{"compound": "Sr₂ZrSnO₆", "space_group": "P4mm", "method": "revTPSS", "remark": "doubtful: it includes the strain energy of another functional's geometry", "structural energy difference relative to the Pmm2 form [meV per atom]": -0.27}
{"compound": "SnGeSeTe", "space_group": "Amm2", "system": "-0.75% biaxial strain in the (001) plane", "method": "PBEsol", "unit cell dimension a [Å]": 5.875, "unit-cell parameter b [Å]": 5.900, "lattice parameter c [Å]": 17.88, "calculated density [g/cc]": 6.396, "⟨dNN⟩ [Å]": 2.804, "shortest Se–neighbor distance in the first coordination shell [Å]": 2.634}
{"compound": "HfZr₂N₃", "space_group": "P3̄m1", "system": "+2.4% axial strain in the [112̄0] direction", "method": "r2SCAN", "density of states within about 0.4 eV of the Fermi energy [states/eV per atom]": 0.315, "elastic strain energy [meV per atom]": 7.327, "uniaxial tensile stress (negative in compression) [GPa]": 8.410}
{"compound": "ReMoO6", "space_group": "P4mm", "method": "r2SCAN", "lowest optical-branch frequency at the BZ center (negative for an imaginary mode) [cm^-1]": -30.60}
{"compound": "CoNiSi₂", "space_group": "Pmn2₁", "system": "applied [001]–[010] shear of +3.38%", "method": "SevenNet-l3i5 (machine-learned potential)", "remark": "doubtful: it relaxed to a cell whose proportions differ from the given one's by over 8%", "elastic strain energy [meV per atom]": 2.687, "shear component of the stress tensor [GPa]": 2.209}
{"compound": "CuCd₄As₃", "space_group": "P6̄m2", "system": "pressurized to 2 GPa", "method": "revPBE", "volume [Å^3/atom]": 23}
{"compound": "lead scandium niobate", "space_group": "P4/mmm", "method": "revTPSS", "computed lowest direct bandgap [eV]": 1.354, "expt.": "Pb2ScNbO6 (alloy, Pm-3m): band gap 3.2 eV (optical absorption edge)"}
{"compound": "cadmium(II) iodide", "system": "two-dimensional structure", "method": "HSE06@PBE", "computed band gap Eg [eV]": 3.4}